{"formula": "trigonal HgLiB2C2", "sg": "P-3m1, no. 164", "case": "8 GPa", "xc": "PBE+D3(BJ)", "DOS near EF (about ±0.2 eV) [states/eV per atom]": 0.239}
{"formula": "trigonal InBNP", "sg": "P3m1, no. 156", "xc": "MACE-MPA-0 (machine-learned potential)", "bulk modulus B [GPa]": 76}
{"formula": "orthorhombic PtSi", "sg": "Pnma", "case": "+2.4% biaxial strain in the (001) plane, other dimensions held", "xc": "DFT-PBE", "DOS near EF (about ±0.2 eV) [states/eV per atom]": 0.253, "strain energy [meV per atom]": 18.87, "mean in-plane stress σ∥ (positive = tensile) [GPa]": 7.800}
{"formula": "In4GaAs2Sb3", "sg": "R3m", "case": "+1% biaxial strain in the (001) plane", "xc": "PET-OMat-S (machine-learned potential)", "volume [Å³/atom]": 33.1}
{"formula": "YSc2Al3N6", "sg": "Cm", "xc": "DFT-PBEsol", "average of the 6 shortest interatomic distances from the Al site [Å]": 2.130}
{"formula": "trigonal GeC", "sg": "P3m1, no. 156", "case": "ε_biax = -3% in the (0001) plane", "xc": "PBEsol0", "theoretical band gap [eV]": 3.43}
{"formula": "orthorhombic Ta2LiNaO6", "sg": "Pmm2, no. 25", "xc": "DFT-PBE", "ΔEf [eV atom⁻¹]": -2.66}
{"formula": "EuIr2Ge2", "sg": "I4/mmm", "xc": "DFT-PBE", "remark": "doubtful", "DOS near EF (about ±0.2 eV) [states/eV per atom]": 0.746, "DOS spin polarization near EF [%]": 57.18}
{"formula": "orthorhombic AlAuSe2", "sg": "Pmn2_1, no. 31", "xc": "DFT (LDA)", "theoretical min. direct gap [eV]": 0.345}
{"formula": "rhombohedral VAlC2", "sg": "R3m, no. 160", "xc": "DFT-PBEsol", "theoretical min. direct gap [eV]": 1.448}
{"formula": "monoclinic RbCs5Cl6", "sg": "P2/m, no. 10", "xc": "DFT-PBE", "average Cl-site bond length (first coordination sphere) [Å]": 3.789}
{"formula": "RePt9", "sg": "P-6m2", "xc": "PET-OMat-S (machine-learned potential)", "polycrystalline shear modulus in the Voigt-Reuss-Hill approximation [GPa]": 47.40, "Young's modulus E in the Hill approximation [GPa]": 133.9, "c11 [GPa]": 326.8, "c12 [GPa]": 226.8, "c13 [GPa]": 203.0, "c33 [GPa]": 371.3}
{"formula": "Sc2CoMoO6", "sg": "C2/m", "xc": "SevenNet-l3i5 (machine-learned potential)", "remark": "without LO-TO splitting", "highest-frequency Γ mode without LO–TO splitting [1/cm]": 620}
{"formula": "rhombohedral SnPbSSe", "sg": "R3m, no. 160", "xc": "SevenNet-l3i5 (machine-learned potential)", "remark": "without LO-TO splitting", "highest-frequency Γ mode without LO–TO splitting [1/cm]": 188}
{"formula": "tetragonal Bi2PbTe4", "sg": "I-4m2, no. 119", "xc": "PET-OMAD-S (machine-learned potential)", "remark": "without LO-TO splitting", "highest-frequency Γ mode without LO–TO splitting [1/cm]": 113}
{"formula": "monoclinic CuVI2H", "sg": "P2/m, no. 10", "xc": "DFT-HSE06", "magnetic moment [μB per atom]": 0.00}
{"formula": "CuGaCr2Se6", "sg": "R3", "xc": "SevenNet-0 (machine-learned potential)", "remark": "doubtful: it relaxed to a cell whose proportions differ from the given one's by over 8%", "ΔEf [eV atom⁻¹]": -0.42}
{"formula": "wurtzite InAs", "sg": "P63mc", "measured": "InAs (F-43m): volume 27.79 Å³/atom (diffraction)", "xc": "SCAN", "volume [Å³/atom]": 28.3}
{"formula": "orthorhombic Al4PAs3", "sg": "Pmm2, no. 25", "xc": "DFT-PBE", "me* [m_0]": 0.31}
{"formula": "anatase TiO2", "measured": "a = 3.872, c = 9.616 Å (diffraction), density 3.9 g/cm³ (anatase, specific gravity)", "xc": "DFT-PBEsol", "unit-cell edge length a [Å]": 3.773, "unit cell dimension c [Å]": 9.565, "density [g/cm^3]": 3.896, "average nearest-neighbor distance ⟨dNN⟩ [Å]": 1.930}
{"formula": "tetragonal YKSi2O6", "sg": "I-42m, no. 121", "xc": "AM05", "remark": "doubtful: it includes the strain energy of another functional's geometry", "ΔEf [eV atom⁻¹]": -2.70}
{"formula": "γ-Ta2Ba4O9", "sg": "P6_3/m, no. 176", "xc": "PET-OMAD-S (machine-learned potential)", "remark": "without LO-TO splitting", "highest-frequency Γ mode without LO–TO splitting [1/cm]": 778}
{"formula": "trigonal W2S3Se", "sg": "P3m1, no. 156", "xc": "DFT-PBE", "hole effective mass (harmonic mean over directions) [m_0]": 0.667}
{"formula": "hexagonal Ga3Ag", "sg": "P6_3/mmc, no. 194", "xc": "PW91", "theoretical band gap [eV]": 0.00}
{"formula": "Sr2CuO4", "sg": "I4/mmm", "case": "-1.5% uniaxial strain along [001]", "xc": "DFT (LDA)", "mean transverse normal strain [%]": 0.392}
{"formula": "orthorhombic SnSrO3", "sg": "Pnma, no. 62", "measured": "density 6.56 g/cm³ (orthorhombic, powder, X-ray density), a = 4.033 Å (perovskite, on the paper's own axes)", "xc": "DFT-r2SCAN", "density [g/cm^3]": 6.338, "average nearest-neighbor distance ⟨dNN⟩ [Å]": 2.155, "unit-cell edge length a [Å]": 5.740, "lattice constant b [Å]": 8.101, "unit cell dimension c [Å]": 5.732, "shortest Sn–X distance (X any atom) [Å]": 2.063}
{"formula": "TaVC2", "sg": "R-3m", "xc": "optB88-vdW", "volume [Å³/atom]": 10.2}
{"formula": "tetragonal NbLaSn2O6", "sg": "P4/mmm, no. 123", "xc": "DFT-PBE", "volume [Å³/atom]": 16.4}
{"formula": "C16 CuAl2", "measured": "volume 14.96 Å³/atom (diffraction)", "xc": "PET-OMat-S (machine-learned potential)", "volume [Å³/atom]": 14.9}
{"formula": "rhombohedral ZnMgO2", "sg": "R-3m, no. 166", "case": "(0001) plane strained biaxially by -2.4%, remaining dimensions unchanged", "xc": "DFT-PBE", "average nearest-neighbor distance ⟨dNN⟩ [Å]": 2.099, "shortest O–neighbor distance in the first coordination shell [Å]": 2.085, "maximum distance from O to its first-shell neighbors [Å]": 2.140}
{"formula": "tetragonal Ti2TaBa3O9", "sg": "P4/mmm, no. 123", "case": "ε_biax = +1% in the (001) plane", "xc": "MACE-MPA-0 (machine-learned potential)", "strain energy [meV per atom]": 2.489, "mean in-plane stress σ∥ (positive = tensile) [GPa]": 2.859}
{"formula": "cubic GeTiO4", "sg": "F-43m, no. 216", "case": "ε_biax = -3% in the (001) plane", "xc": "rigid-ion Morse (force field)", "volume [Å³/atom]": 21.6}